crystal; space group; case; theory; computed band gap E_g [eV]; experiment
SrAu2Ga2Sn(11-20); No. 164; thickness t = 9.0 Å; DFT-HSE06; 0.00; -
Sr2CdO3; No. 71; -; GW (G₀W₀@PBE); 2.93; -
SrLaAgSTe2(010); No. 63; thickness t = 14.4 Å; BEEF-vdW; 0.89; -
ordered In0.5Ga0.5Te; No. 140; -; DFT-HSE06; 0.00; -
ZrTiMo2C4; No. 12; -; HISS; 0.00; -
Ca2SnS4(100); No. 55; thickness t = 10.6 Å; DFT-HSE06; 1.64; bulk Ca2SnS4 (orthorhombic): band gap 2.32 eV
NiCuSn6(10-10); No. 148; thickness t = 8.9 Å; DFT-HSE06; 0.00; -
Hf3Pt2PdZnIn2(010); No. 38; thickness t = 12.9 Å; DFT-HSE06; 0.00; -
Mo3Si4; No. 139; -; DFT-PBEsol; 0.00; -
Sc2AsTe; R-3m; (11-20) surface, 13.8 Å film; DFT-HSE06; 0.00; -
LuWO4(010); No. 13; thickness t = 5.5 Å; HSE03; 0.00; -
HfTiSi; No. 62; -; DFT-HSE06; 0.00; -
FeCoNi4(110); No. 25; thickness t = 6.0 Å; HISS; 0.00; -
MnFe3Ni; R3m; -; PBEsol+DMFT; 0.00; -
MoCr; -; (010)-oriented slab, film thickness ~11 Å, {110}-oriented with respect to the parent cubic axes, Ta in place of the outermost Cr; rSCAN; 0.00; -
orthorhombic GeS; Pnma; sheet, 1 layer; DFT (LDA); 1.57; GeS (Pnma): band gap 1.6 eV (nanostructure, 60 layers, absorption edge)
Hf4InGaN2; P-6m2; -; HISS; 0.00; -
K3NbO2Se2; No. 42; -; DSH; 5.20; -
magnesium zirconium trioxide (MgZrO3); No. 140; -; DFT (LDA); 2.00; -
Co2ZnSi; No. 65; -; DFT (LDA); 0.00; -
MnFeAs(10-10); No. 189; thickness t = 10.7 Å; HISS; 0.00; -
Pt2GeBi; Pbcm; (010) surface, 7.3 Å film; DFT-HSE06; 0.00; -
IrCo3Si2; No. 26; -; DFT-HSE06; 0.00; -
Sc5As4Se; No. 71; -; DFT-HSE06; 0.00; -
Be2CuGaSe4; No. 121; -; DFT (LDA); 1.46; -
SrCa3Zr4O12; P-42m; -; vdW-DF-C09; 3.72; -
SrTiO3; P21/m; (100) surface, 10.8 Å film; DFT-HSE06; 4.81; SrTiO3 (perovskite): band gap 3.2 eV (n-type anode, band-gap light photon energy)
RbTiSe2; No. 15; -; DFT-HSE06; 1.88; -
KAg3Cl2F4; No. 65; -; DFT-r2SCAN; 0.00; -
Ru3GeSi2; P4/mmm; -; DFT-r2SCAN; 0.00; -
Mo2Re2S5TeSe2; No. 6; -; vdW-DF2; 0.00; -
Nb2IrPdSi2(010); No. 26; thickness t = 14.6 Å; DFT-HSE06; 0.00; -